Y2CaS4 [Fd-3m]
functional: HSE06@PBE
theoretical band gap: 3.6 eV

Li2SO4 [Fddd]
functional: B3LYP
theoretical band gap: 8.5 eV

MnCd₂S₃ [I-4m2], at the lattice parameters of MnHg₂S₃
functional: HSE06 hybrid DFT
theoretical band gap: 2.5 eV

SiGe [Imm2]
functional: HSEsol
theoretical band gap: 1.1 eV
measured: Si0.5Ge0.5 (alloy, amorphous): optical gap = 1.45 eV (film, hydrogenated a-Si,Ge:H, about 50 at.% Ge, glow discharge, Tauc plot)

BaCaHf₂O₆ [P4/mmm], at 3 GPa
functional: PBE0
theoretical band gap: 5.9 eV

TaSbO₅ [Cmcm], at 3 GPa
functional: HSE06@PBE
theoretical band gap: 3.2 eV

LiGaO₂ [I4₁/amd]
functional: DFT (PBEsol)
theoretical band gap: 3.3 eV
measured: LiGaO2 (Pna21): band gap = 5.6 eV (powder, optical band gap)

RbScOSe [Pmm2]
functional: DFT (PBEsol)
theoretical band gap: 0.6 eV

Hf5ZrN6 [P2/m]
functional: r2SCAN+rVV10
theoretical band gap: 0.0 eV

4H-SiC [P6₃mc], under biaxial strain of +4.5% in the (0001) plane, other dimensions fixed
functional: HSE06@PBE
theoretical band gap: 2.8 eV
measured: unstrained SiC (4H, P63mc): band gap = 3.3 eV (approximate)

InGa₃Se₂S₂ [P3m1], (0001) plane strained biaxially by -1.5%
functional: PBE0
theoretical band gap: 2.7 eV

MoSnS₄ [P-6m2]
functional: r2SCAN+rVV10
theoretical band gap: 0.2 eV

TaNbMo₂Al₁₂ [Pmmm], (001) plane strained biaxially by +3%
functional: r2SCAN meta-GGA
theoretical band gap: 0.0 eV

MgCdZn₂O₄ [Pmm2], (100) plane strained biaxially by -1%
functional: HSE06@PBE
theoretical band gap: 2.4 eV

Sn₂SSe [Pmmn]
functional: r2SCAN meta-GGA
theoretical band gap: 0.0 eV

TiSeTe, sheet
functional: PW91
theoretical band gap: 0.2 eV

CsNa3S2 [C2/m]
functional: PBEsol+D3(BJ)
theoretical band gap: 2.1 eV

MoSe₂, 2D sheet
functional: DFT (PBE)
theoretical band gap: 1.4 eV

SnSi7 [P-43m], +0.5% biaxial strain in the (001) plane
functional: MS2
theoretical band gap: 0.6 eV

TiVSi₄ [Amm2]
functional: r2SCAN meta-GGA
theoretical band gap: 0.0 eV

Ti₂CO₂ [I-4m2], uniaxially strained by +2% along [100]
functional: HSE06 hybrid DFT
theoretical band gap: 1.8 eV

CaF2 [Fm-3m], -0.5% biaxial strain in the (111) plane
functional: AM05
theoretical band gap: 7.4 eV
measured: unstrained CaF2 (Fm-3m): band gap = 11.92 eV

C54 TiSi2 [Fddd], at 7.5 GPa
functional: DFT (PBEsol)
theoretical band gap: 0.0 eV
measured: TiSi2 (face-centred orthorhombic, Fddd) at ambient pressure: band gap = 0 eV (a metal, no gap)

LiSb₂ [Cmcm]
functional: r2SCAN+D3(BJ)
theoretical band gap: 0.0 eV